DFT results

Y4Sc3GaN8 (P2/m) was studied in r2SCAN (remark: doubtful: it includes the strain energy of another functional's geometry), where its formation energy equals -1.78 eV per atom.
KInP2S7 (C2) (-2.25% biaxial strain in (001), no Poisson relaxation) was studied in LDA, where its directionally averaged hole effective mass (harmonic mean) equals 0.893 m0.
Within PBE, GeHf3C3Sn (P3m1) is found to have an electronic density of states near the Fermi level (within about 0.2 eV) of 0.277 states/eV per atom.
Within r2SCAN, PtCoB2 (I-4m2) (biaxially strained by +1.5% in the (001) plane) is found to have an electronic density of states near the Fermi level (within about 0.2 eV) of 0.251 states/eV per atom.
MgSiF6 (P4/mmm) was studied in LDA, where its electron band mass equals 0.78 m0.
Within LAK, Sr2LaTaO6 (Pmm2) is found to have a calculated Eg (direct) of 3.124 eV.
layered hexagonal aluminum nitride was studied in PBEsol (remark: without LO-TO splitting), where its ω_max(Γ) equals 690 cm^-1. Measurements on AlN (F-43m) find a highest zone-centre phonon of 646 cm⁻¹ (film, infrared spectroscopic ellipsometry).
Zr3SiO8 (P2/m) was studied in r2SCAN, where its crystal density equals 5.124 g/cm^3, its average nearest-neighbour interatomic distance equals 1.958 Å, its a equals 4.678 Å, its b equals 3.155 Å, its lattice constant c equals 9.441 Å and its interaxial angle β in the conventional cell equals 91.59 °.
Within WC, CsCl-type ZnLa is found to have an electronic density of states near the Fermi level (within about 0.2 eV) of 1.066 states/eV per atom and an avg. Fermi velocity vF of 4.068 10⁵ m/s.
Within PBEsol, a free-standing 2D crystal of TiSnTaTe6 is found to have an electronic density of states near the Fermi level (within about 0.2 eV) of 0.367 states/eV per atom.
Within PBE, dihafnium sulfide (Hf2S) (P63/mmc) (pressurized to 4 GPa) is found to have an a of 3.345 Å, a lattice constant c of 11.72 Å, a crystal density of 11.38 g/cm^3, an average nearest-neighbour interatomic distance of 2.605 Å, a shortest Hf nearest-neighbour distance of 2.605 Å and a maximum distance from Hf to its first-shell neighbors of 2.605 Å. When Hf2S (P63/mmc) at ambient pressure is measured, a = 3.37, c = 11.79 Å (X-ray diffraction) and the density is 11 g/cm³ (x-ray).
Within PW91, alane (AlH3) (R-3c) (pressurized to 4.5 GPa) (remark: without LO-TO splitting) is found to have an ω_max(Γ) of 2022 cm^-1.
PtNiGeSi (Pmn21) (biaxially strained by +1.5% in the (100) plane) was studied in PBEsol, where its volume per atom equals 14.3 Å³/atom.
CdPbSTe (R3m) was studied in r2SCAN (remark: doubtful), where its lattice constant c equals 20.92 Å.
PrBi2O4I (P4/mmm) (+1% strain along [100], no Poisson relaxation) was studied in PBEsol, where its magnetization M equals 0.23 Bohr magnetons per atom.
Fe4Co3Ni (Cmmm) (shear strain of +3% between the [100] and [010] directions) was studied in PBEsol, where its electronic density of states near the Fermi level (within about 0.2 eV) equals 1.019 states/eV per atom, its spin polarization near EF equals -72.14 %, its max. atomic spin moment ms equals 2.686 μB, its strain energy Es equals 3.971 meV atom⁻¹ and its τ_shear equals 3.912 GPa.